First-principles data

Calculations on 3R-tungsten disulfide (uniaxially strained by +3.6% along [11-20]) with GFN1-xTB (tight binding) (remark: doubtful: it relaxed to a cell whose proportions differ from the given one's by over 8%) yield a V/N of 17.3 Å^3/atom. When unstrained WS2 (R3m) is measured, the volume is 17.74 Å³/atom (diffraction).

With HISS, we obtain for trigonal HfCrSi2C4 [P3m1, No. 156] (lattice fixed to that of HfMoSi2C4) a magnetization M of 0.25 μ_B/atom.

Calculations on tetragonal ordered Mg0.2Hg0.8Se0.4Te0.6 [I-4m2, No. 119] with PET-MAD-S 1.6 (machine-learned potential) yield an elastic stiffness c44 of 16.43 GPa, a νH of 0.376, a polycrystalline longitudinal elastic wave velocity vl of 2.828 km s⁻¹, a polycrystalline shear wave velocity of 1.259 km s⁻¹ and an elastic-constant Debye temperature TD of 132.1 K.

Calculations on rhombohedral Ca2Au3Si [R-3m, No. 166] with PET-MAD-S 1.6 (machine-learned potential) yield a frequency of the lowest Γ-point optical mode (negative values denote imaginary frequencies) of 38.69 cm^-1.

With DFT (PBEsol), we obtain for Zr2N [I41/amd] a mass density of 6.794 g/cm^3, an avg. NN distance rNN of 2.216 Å, an a of 4.492 Å, a c lattice constant of 9.519 Å and a smallest separation between any zirconium atom and another atom of 2.216 Å.

Calculations on tetragonal SrIr2As2 [I4/mmm, No. 139] with rev-vdW-DF2 (remark: without LO-TO splitting) yield an ω_max(Γ) of 258 cm^-1.

Calculations on hexagonal ordered Sn0.5Ge0.5 [P-6m2, No. 187] with HSE06 hybrid DFT yield a near-Fermi-level density of states (DOS, window half-width ≈ 0.2 eV) of 0.011 states/eV per atom.

Calculations on tetragonal MgY2ScC [P4/mmm, No. 123] with DFT (PBEsol) yield a V/N of 22.3 Å^3/atom.

Calculations on trigonal Zr3PtSe8 [P-3m1, No. 164] (at 3 gigapascals) with OFR2 yield a near-Fermi-level density of states (DOS, window half-width ≈ 0.4 eV) of 0.175 states/eV per atom.

With r2SCAN meta-GGA, we obtain for orthorhombic ZnPSe [Pmn21, No. 31] (lattice fixed to that of CoPSe) a near-Fermi-level density of states (DOS, window half-width ≈ 0.2 eV) of 0.309 states/eV per atom, an isotropically averaged Drude plasma energy of 5.940 eV and a direction-averaged resistivity scaling figure of merit (ρ0λ) of 11.74 10⁻¹⁶ Ω m².

Calculations on orthorhombic Ta2Cu [Fmmm, No. 69] with HSE06 hybrid DFT yield a near-Fermi-level density of states (DOS, window half-width ≈ 0.2 eV) of 0.567 states/eV per atom, a mean Fermi speed of 5.417 10⁵ m/s, a G_VRH of 57.38 GPa, a Hill-averaged Young's modulus of 155.4 GPa, a νH of 0.354 and a polycrystalline longitudinal elastic wave velocity vl of 4.172 km s⁻¹.

With DFT (PBEsol), we obtain for NiPd5Ag2 [P2/m] a magnetization M of 0.23 μ_B/atom.

Calculations on CuAg3In [Cm] with r2SCAN meta-GGA yield a V/N of 17.0 Å^3/atom.

Calculations on trigonal SiAsH [P3m1, No. 156] (lattice fixed to that of SiPH) with PBEsol+D3(BJ) yield a computed bandgap of 1.11 eV.

Calculations on cubic CaAg2In [Fm-3m, No. 225] (at 4.5 gigapascals) with HSE06 hybrid DFT (remark: without LO-TO splitting) yield an ω_max(Γ) of 217 cm^-1.

Calculations on monoclinic Ca4ZnCuO6 [C2/m, No. 12] with r2SCAN meta-GGA (remark: without LO-TO splitting) yield an ω_max(Γ) of 676 cm^-1.

With DD-RSH-CAM, we obtain for monoclinic Be2F3I [Cm, No. 8] a computed Eg^dir of 8.505 eV.

With rVV10, we obtain for ZrPtS2Te2 [P3m1] a mass density of 6.440 g/cm^3, an avg. NN distance rNN of 2.670 Å, an a of 3.861 Å, a c lattice constant of 12.10 Å and a mean distance d_avg of the 6 nearest atoms from the Zr site of 2.633 Å.

With HSE06 hybrid DFT, we obtain for In2AsSb [P4/nmm] a computed bandgap of 0.00 eV. When InAs0.50Sb0.50 (alloy, zinc blende, F-43m) is measured, the band gap is 0.11 eV (film, 5 K, magneto-infrared transmission).

Calculations on trigonal Hf2Zr2C [P-3m1, No. 164] with HSE06 hybrid DFT yield a frequency of the lowest Γ-point optical mode (negative values denote imaginary frequencies) of 58.38 cm^-1.

With DFT (PBEsol), we obtain for tetragonal VGeO4 [I-4, No. 82] an E_f of -1.91 eV/atom.

With HSE06 hybrid DFT, we obtain for monoclinic K3MgZnBiO6 [C2, No. 5] a computed Eg^dir of 3.434 eV.

With EAM (force field), we obtain for tetragonal TiWCu [P4/nmm, No. 129] a frequency of the lowest Γ-point optical mode (negative values denote imaginary frequencies) of 99.79 cm^-1.

Calculations on orthorhombic Al5Bi3Se3 [Pmm2, No. 25] with DFT-LDA yield an E_f of -0.32 eV/atom.